Calculated properties

Compound & Space group & System & Theory & Remark & Result & observed \\
\hline
Cs2ZrCl6 & Fm-3m & neutral Zr interstitial, 36-atom cell & HSE06 hybrid DFT & doubtful: the k-mesh, or the interpolation on it, may be too coarse & theoretical widest gap near the Fermi level 3.628 eV & Cs2ZrCl6 (Fm-3m): optical gap 4.77 eV (nanostructure, UV-visible absorption onset) \\
Ru4Cu3Al7 & P4/mmm & Ga substituting for Al (site 3 of 4), 14.3% Ga & DFT-LDA & - & density of states within about 0.4 eV of the Fermi level 0.362 states/eV per atom & - \\
Sc$_2$AlN$_3$ & P2$_1$/m & - & PET-MAD-S 1.6 (machine-learned potential) & - & bulk modulus 210 GPa & - \\
PbSn3Se4 & Cmmm & neutral Pb-on-Sn antisite (site 1 of 2), 32-atom cell, from the pure elements & DFT (PBEsol) & - & defect formation energy -0.2 eV & - \\
Li8TeSe3O16 & P2 & neutral Li vacancy (site 5 of 5), 28-atom cell & mTASK & doubtful: the cell, or its vacuum, may be too small for this result & largest spin moment on one atom 0.472 μB & - \\
Cu4Hf2Se5S & Pm & - & HSE06 hybrid DFT & doubtful: it includes the strain energy of another functional's geometry & energy of mixing from Cu2HfS3 and Cu2HfSe3 in the P21/m structure -1.709 meV/atom & - \\
Mg$_3$CdZn$_2$O$_6$ & C222 & neutral magnesium-site vacancy (site 1 of 2), 48-atom cell, from the pure elements & r2SCAN meta-GGA & - & defect formation energy 8.9 eV & - \\
Ir$_4$ZnSn$_7$ & Amm2 & middle pair & r2SCAN+SOC & - & density of states within about 0.4 eV of the Fermi level 0.484 states/eV per atom & - \\